Simulation summary

Compound; Symmetry; Case; Functional; Remark; Result; experiment
LiPd2Sn2; P4/nmm; -; SevenNet-0 (machine-learned potential); -; minimum optical phonon frequency ω_min at the Γ point (imaginary modes negative) -48.88 cm^-1; -
C4 Nb3 Ta1; P-6m2; +2.4% equibiaxial strain in (0001); PBE; -; "a-axis length 3.795 Å; length of lattice vector c 8.803 Å; mass per unit volume 7.678 g/cm3; mean nearest-neighbour distance 2.191 Å; shortest Ta nearest-neighbour distance 2.191 Å; distance from tantalum to the furthest atom in its first coordination sphere 2.192 Å"; -
Mg2Zn5O7; Cm; -; PBEsol; -; electron effective mass 0.21 m₀; -
Al4 S1 Se3; P3m1; -1% equibiaxial strain in (0001); PBEsol+D3; -; "strain energy per atom 1.791 meV per atom; average in-plane stress (tensile positive) -1.242 GPa"; -
Cd1 Pb1 Se1 Te1; R3m; -; PBE; -; ΔE_f -0.42 eV/atom; -
Bi1 Ca1 Hg1; F-43m; fixed CaAuBi cell; PBE+D3; -; minimum optical phonon frequency ω_min at the Γ point (imaginary modes negative) 105.5 cm^-1; -
Ge1 Ti1; F-43m; -; PBEsol; -; atomic volume 24.0 Å³ per atom; -
C1 Hf4 N3; Pm-3m; -; SevenNet-l3i5 (machine-learned potential); -; ΔE_f -1.64 eV/atom; -
Hf4 S10 Zr1; -; two-dimensional crystal, uniaxial strain of +1% in the sheet plane, transverse to the shortest primitive vector; LDA; -; electron affinity (EA) 5.45 eV; -
TaV2MoO6; R3; -; WC; -; magnetic moment per atom 0.31 μ_B/atom; -
Hf1 N2 O1 Si1; Cc; -; PBEsol; -; electron effective mass 0.60 m₀; -
Al4P3As; Amm2; -; HSE06; -; calculated minimum direct band gap 2.169 eV; -
barium hexafluorogermanate (BaGeF6); R-3m; +2.4% equibiaxial strain in (0001); WC; -; atomic volume 14.4 Å³ per atom; unstrained BaGeF6 (R-3m): volume 13.63 Å³/atom (diffraction)
Hf2 S5 Se1 Zr1; P3m1; -1.5% equibiaxial strain in (0001); r²SCAN+D3(BJ); -; lattice strain Δd/d_0 of the (0001) planes 0.648 %; -
Al1 N3 Sc2; P-3m1; -; PET-OMat-S+D3(BJ) (machine-learned potential); without LO-TO splitting; maximum zone-center phonon frequency (no LO-TO splitting) 707 cm^-1; -
TaTiN; P4/nmm; +0.5% biaxial strain in the (100) plane; PET-OMat-S (machine-learned potential); -; atomic volume 12.9 Å³ per atom; -